Calculated properties

Calculations on triclinic NiLa2SiO6 [P-1, #2] with GGA-PBE yield a volume of 11.4 Å³ per atom. Calculations on Co2LaTaN4 [I-4m2] (at 6 GPa) with WC yield a volume of 12.1 Å³ per atom. With SevenNet-0 (machine-learned potential), we obtain for FeSn2 [Fmmm] (+2% uniaxial strain along [001]) a volume of 18.7 Å³ per atom. Measurements on unstrained FeSn2 (I4/mcm) find a volume of 18.97 Å³/atom (diffraction). Calculations on CrMoN2 [P63/mmc] with GGA-PBEsol yield a volume of 8.8 Å³ per atom.